formula & space group & case & functional & theoretical bandgap [eV] & expt. \\
\hline
TlPbI$_{3}$ (thallium lead iodide) & R$\bar{3}$ & - & r2SCAN & 2.7 & TlPbI3 (Cmcm): band gap 2.25 eV (single crystal) \\
wurtzite InSb & P63mc & -0.75% uniaxial strain along [0001] & PBE0 & 1.0 & unstrained InSb (F-43m): band gap 0.16 eV \\
WAgPtNi & I$\bar{4}$m2 & in the WRhPtNi lattice & LDA & 0.0 & - \\
Ca2NiAuN & P4/mmm & - & OFR2 & 0.0 & - \\
SrPbZnO2ICl & Cm & - & PBEsol & 2.6 & - \\
W3Fe5 & P4/mmm & at 1.5 GPa & r2SCAN & 0.0 & - \\
Nb$_{2}$CuCS$_{2}$ & P3m1 & at 10 gigapascals & PBEsol & 0.0 & - \\
MgAlInSe$_{4}$ & Imma & - & r2SCAN & 1.4 & - \\